{"formula": "SrLa2Co2O7", "sg": "Cm", "xc": "PBE+U", "magnetization M [μ_B/atom]": 0.50}
{"formula": "Au3In2Sb", "sg": "C2/m", "xc": "DFT-PBE", "D(E) averaged from about 0.2 eV below to about 0.2 eV above EF [states/eV per atom]": 0.355}
{"formula": "FeCdOS", "sg": "R3m", "case": "-1.5% strain applied along the [0001] axis", "xc": "optB88-vdW", "calculated band gap [eV]": 0.00}
{"formula": "Co8NbTi3", "sg": "R3m", "xc": "SevenNet-l3i5 (machine-learned potential)", "atomic volume [Å³ per atom]": 12.4}
{"formula": "titanium dioxide (TiO2)", "sg": "Pnma", "case": "+0.75% [100]/[010] shear strain", "expt.": "unstrained TiO2 (anatase, I41/amd): hole mass 0.8 m_e", "xc": "DFT-r2SCAN", "hole conductivity effective mass (directional harmonic mean) [m_e]": 2.880, "energy difference ΔE with respect to the unstrained lattice [meV/atom]": 0.174, "σ_shear [GPa]": 0.184}
{"formula": "SiGe", "sg": "Pmm2", "case": "+2.4% (001) biaxial strain, out-of-plane dimension fixed", "expt.": "Si0.5Ge0.5 (diamond-type random alloy, Fd-3m): highest zone-centre phonon 490 cm⁻¹ (film, 300 K, Raman scattering)", "xc": "Tersoff (force field)", "remark": "without LO-TO splitting", "ω_max(Γ) [cm⁻¹]": 470}
{"formula": "BiSbSeTe2", "sg": "Imm2", "case": "+0.75% strain applied along the [100] axis", "xc": "DFT-PBE", "D(E) averaged from about 0.2 eV below to about 0.2 eV above EF [states/eV per atom]": 0.645, "energy difference ΔE with respect to the unstrained lattice [meV/atom]": -0.057, "uniaxial stress (tension positive) [GPa]": 0.090}
{"formula": "NbHf3Se8", "sg": "C2/m", "xc": "PET-MAD-S 1.6 (machine-learned potential)", "formation enthalpy [eV per atom]": -1.24}
{"formula": "Fe3Mn", "sg": "C2/m", "case": "biaxially strained by +2% in the (001) plane", "xc": "DFT-PBE", "remark": "doubtful", "D(E) averaged from about 0.2 eV below to about 0.2 eV above EF [states/eV per atom]": 1.359, "avg. Fermi velocity vF [10⁵ m/s]": 2.364, "spin polarization near the Fermi level [%]": 6.28, "largest local magnetic moment (spin contribution) [μ_B]": 2.065, "energy difference ΔE with respect to the unstrained lattice [meV/atom]": 7.604, "average in-plane stress (σxx + σyy)/2 (tensile > 0) [GPa]": 4.989}
{"formula": "MnMoN", "sg": "I-4m2", "xc": "DFT-PBE", "formation enthalpy [eV per atom]": -0.24}
{"formula": "Al2YSi2", "sg": "P-3m1", "xc": "DFT-PBE", "DOS(EF) [states/eV per atom]": 0.325}
{"formula": "gold(III) oxide (Au2O3)", "sg": "Fdd2", "xc": "PBE+D4", "average electron effective mass [m_e]": 0.92}
{"formula": "Na2TaNbS6", "sg": "R3", "xc": "rSCAN", "calculated minimum direct band gap [eV]": 1.277}
{"formula": "GaAlSc2O6", "sg": "Cm", "case": "biaxially strained by +2.4% in the (010) plane", "xc": "PET-OMat-S (machine-learned potential)", "atomic volume [Å³ per atom]": 11.7}
{"formula": "InGaBP3", "sg": "Cm", "xc": "MACE-MPA-0 (machine-learned potential)", "formation enthalpy [eV per atom]": -0.06}
{"formula": "MgCdZn2O4", "sg": "P3m1", "case": "-1% uniaxial strain along [11-20]", "xc": "DFT-PBE", "hole conductivity effective mass (directional harmonic mean) [m_e]": 0.662, "energy difference ΔE with respect to the unstrained lattice [meV/atom]": 0.453, "uniaxial stress (tension positive) [GPa]": -1.003}
{"formula": "rock-salt lead telluride", "sg": "Fm-3m", "expt.": "highest zone-centre phonon 31.7 cm⁻¹ (a transverse optical mode, at 300 K)", "xc": "DFT-PBEsol", "remark": "without LO-TO splitting", "ω_max(Γ) [cm⁻¹]": 43}
{"formula": "TiWO4", "sg": "I-4m2", "case": "+2% (001) biaxial strain, out-of-plane dimension fixed", "xc": "SCAN", "D(E) averaged from about 0.2 eV below to about 0.2 eV above EF [states/eV per atom]": 0.408}
{"formula": "antimony (Sb)", "sg": "Pm-3m", "case": "P = 4 GPa", "expt.": "Sb (Pm-3m) at ambient pressure: volume 31.55 Å³/atom (diffraction)", "xc": "DFT-r2SCAN", "atomic volume [Å³ per atom]": 27.7}
{"formula": "AgCsO", "sg": "I4/mmm", "case": "biaxially strained by -1% in the (001) plane", "xc": "DFT-PBE", "energy difference ΔE with respect to the unstrained lattice [meV/atom]": 0.743, "average in-plane stress (σxx + σyy)/2 (tensile > 0) [GPa]": -0.431}
{"formula": "niobium diselenide (NbSe2)", "case": "free-standing 2D crystal, uniaxially strained in-plane by -1.2%, normal to a shortest lattice vector", "xc": "PET-MAD-S 1.6 (machine-learned potential)", "energy difference ΔE with respect to the unstrained lattice [meV/atom]": 0.735, "in-plane uniaxial stress (+ tensile, − compressive) [N/m]": -0.601}
{"formula": "Ga3In2As5", "sg": "R3m", "case": "biaxially strained by -0.75% in the (0001) plane", "xc": "PET-MAD-S 1.6+D3(BJ) (machine-learned potential)", "energy difference ΔE with respect to the unstrained lattice [meV/atom]": 1.185, "average in-plane stress (σxx + σyy)/2 (tensile > 0) [GPa]": -1.017}
{"formula": "wurtzite beryllium telluride", "case": "biaxially strained by -1.2% in the (0001) plane", "xc": "DFT-PBE", "atomic volume [Å³ per atom]": 22.3}
{"formula": "MnFePd3Ni3", "sg": "P-4m2", "xc": "PET-OMat-S (machine-learned potential)", "VRH shear modulus G [GPa]": 69.66, "modulus of elasticity (Hill average) [GPa]": 182.7, "C11 [GPa]": 215.5, "C12 [GPa]": 140.8, "C13 [GPa]": 128.9, "C33 [GPa]": 221.0}
{"formula": "Fe4CdBaO8", "sg": "Imm2", "xc": "DFT-r2SCAN", "magnetization M [μ_B/atom]": 0.00}
{"formula": "Au2Sr", "sg": "P6/mmm", "xc": "DFT-PBE", "bulk modulus B [GPa]": 52}
{"formula": "Sc2CoLi", "sg": "Fm-3m", "xc": "SevenNet-0 (machine-learned potential)", "bulk modulus B [GPa]": 70}
{"formula": "Al3B5N8", "sg": "P3m1", "xc": "PET-MAD-S 1.6 (machine-learned potential)", "remark": "doubtful: it includes the strain energy of another functional's geometry", "formation enthalpy [eV per atom]": -0.67}
{"formula": "TlGeI3", "sg": "Pm-3m", "xc": "TPSS", "average electron effective mass [m_e]": 0.08}
{"formula": "VMoS4", "sg": "P-6m2", "xc": "DFT-PBE", "D(E) averaged from about 0.2 eV below to about 0.2 eV above EF [states/eV per atom]": 0.284, "spin polarization near the Fermi level [%]": -38.71, "largest local magnetic moment (spin contribution) [μ_B]": 0.635}
{"formula": "Zn2GeSiN4", "sg": "Pc", "xc": "PET-MAD-S 1.6 (machine-learned potential)", "bulk modulus B [GPa]": 190}
{"formula": "Ge4SSe3", "sg": "Pm", "case": "+2.4% biaxial strain in the (001) plane", "xc": "rev-vdW-DF2", "atomic volume [Å³ per atom]": 23.7}